First-principles data

compound  symmetry  experimental value  method  volume [Å³/atom]
CuOsCr  P-3m1  -  PBE  12.9
chromium orthovanadate (CrVO4)  P2/c  CrVO4 (Cmcm): volume 11.38 Å³/atom (diffraction)  r2SCAN+U  9.6